Computed values

InGa2AlSb4 (Pmm2) (-0.8% (001) biaxial strain) was studied in r2SCAN, where its cell length a equals 4.381 Å, its b lattice parameter equals 4.384 Å, its c-axis length equals 12.60 Å, its calculated density equals 5.274 g/cm3, its mean distance to the closest neighbouring atom equals 2.681 Å and its shortest Ga nearest-neighbour distance equals 2.660 Å. Within PBE, ZrWO4 (Pc) is found to have an atomic volume of 11 Å³/atom. Within TPSS, Co2NiCu2 (Immm) (remark: doubtful: it includes the strain energy of another functional's geometry) is found to have an enthalpy of formation of 0.1 eV per atom. Within MACE-MPA-0 (machine-learned potential), In4GaAsSb4 (Cm) is found to have a B_0 of 43 GPa. Within GW (G0W0@PBEsol), GaAlO3 (R32) is found to have a calculated smallest direct gap of 6.496 eV. When GaAlO3 (alloy, R-3c) is measured, the band gap is 6.45 eV (film, XPS energy-loss onset). Within PBE, Sm2TiAlO6 (P4/mmm) is found to have a density of states within about 0.2 eV of the Fermi energy of 1.480 states/eV per atom, an electron spin polarization in an energy window around E_F of 98.90 % and a maximum site-projected spin moment of 5.301 μB. Zn3S2Se (P3m1) (+3% (0001) biaxial strain) was studied in r2SCAN, where its atomic volume equals 21 Å³/atom. cubic perovskite potassium magnesium fluoride was studied in PBEsol, where its atomic volume equals 13 Å³/atom. Experimentally, KMgF3 (Pm-3m) has a volume of 12.67 Å³/atom (diffraction). Within MACE-MPA-0 (machine-learned potential), fluorite calcium fluoride (remark: without LO-TO splitting) is found to have a highest phonon wavenumber at q = 0 (without LO–TO splitting) of 288 1/cm. As measured, it has a highest zone-centre phonon of 323 cm⁻¹ (fluorite, single crystal, 300 K, Raman spectroscopy). Nb2CSi (R-3m) was studied in PET-MAD-S 1.6 (machine-learned potential), where its enthalpy of formation equals -0.5 eV per atom. cubic boron arsenide was studied in PET-MAD-S 1.6 (machine-learned potential), where its atomic volume equals 14 Å³/atom. Experiment gives it a volume of 13.63 Å³/atom (diffraction). Within PBEsol, Ag3Cl2F (I4/mmm) is found to have an atomic volume of 18 Å³/atom. tin (Ia-3) was studied in LAK, where its density of states within about 0.2 eV of the Fermi energy equals 0.224 states/eV per atom and its energy relative to the diamond cubic phase equals 142.4 meV/atom. KMgBi (P4/nmm) (applied [100]–[001] shear of +1.5%) was studied in PBE, where its lowest ω_opt(Γ) (< 0 if imaginary) equals 52.56 1/cm. Al6As2PSb3 (P31m) was studied in HSE06, where its calculated energy band gap equals 0.9 eV. Within LDA, CdZnTe2 (P3m1) is found to have a calculated energy band gap of 0.8 eV. HfGeSiO6 (P2) was studied in PBE (remark: doubtful), where its hole conductivity effective mass (directional harmonic mean) equals 2.551 m_0. Nb4CoS8 (P6_3/mmc) was studied in r2SCAN, where its density of states within about 0.4 eV of the Fermi energy equals 0.398 states/eV per atom. SiGe5N8 (Pm) (+1.5% shear strain between [010] and [001]) was studied in vdW-DF-cx (remark: doubtful), where its hole conductivity effective mass (directional harmonic mean) equals 8.359 m_0. GaIn2BP4 (Pm) was studied in HSE06@PBE, where its calculated energy band gap equals 0.8 eV. Mn6Pt5Co (Pmmm) was studied in PBEsol, where its magnetization M equals 2.2 μ_B/atom. Within LDA, Sc2Ge2Te5 (P-3m1) (-2.4% biaxial strain in the (0001) plane) is found to have an atomic volume of 26 Å³/atom. Within PBE, RuCuAl2 (P4/mmm) is found to have a cell length a of 3.069 Å, a c-axis length of 5.722 Å, a calculated density of 6.736 g/cm3, a mean distance to the closest neighbouring atom of 2.586 Å, a shortest Al nearest-neighbour distance of 2.573 Å and a distance from Al to its farthest first-shell neighbor of 3.069 Å. Al4As3 (R-3m) (fixed Sn4As3 cell) was studied in PBEsol, where its mean distance to the closest neighbouring atom equals 2.706 Å and its avg. 1NN shell distance (Al site) equals 2.790 Å. Within LDA, C15 YRh2 is found to have a density of states within about 0.2 eV of the Fermi energy of 0.554 states/eV per atom. Within PBE, HfV3Nb2N6 (P3m1) (remark: doubtful: it includes the strain energy of another functional's geometry) is found to have an enthalpy of formation of -1.1 eV per atom. Within PBE+U, Ca2LaVO6 (P2_1/c) is found to have an atomic volume of 13 Å³/atom. ordered AlP0.25As0.75 (Amm2) was studied in r2SCAN, where its B_0 equals 79 GPa. Nb3Cr2FeB (Fd-3m) was studied in PBE, where its cell length a equals 11.62 Å. Within PBEsol+D3(BJ), Li6NI3 (I4/m) is found to have a hole conductivity effective mass (directional harmonic mean) of 1.167 m_0. TiGeSi2O8 (Immm) (+1% (100) biaxial strain) was studied in PBEsol, where its effective mass of electrons equals 0.95 m_0. tetragonal lanthanum oxychloride was studied in PBE, where its calculated density equals 5.307 g/cm3, its mean distance to the closest neighbouring atom equals 2.661 Å, its cell length a equals 4.129 Å, its c-axis length equals 6.986 Å and its ⟨d⟩ from the La site to its 4 NNs equals 2.394 Å. Experiment gives it a density of 5.41 g/cm³ and a = 4.113, c = 6.871 Å (PbFCl type, X-ray diffraction).